Ni2B (dinickel boride) in I4/mcm, -2% biaxial strain parallel to (001)
functional: PET-MAD-S 1.6 (machine-learned potential)
volume: 8.4 Å³ per atom
observed: unstrained Ni2B (I4/mcm): volume = 8.82 Å³/atom (diffraction)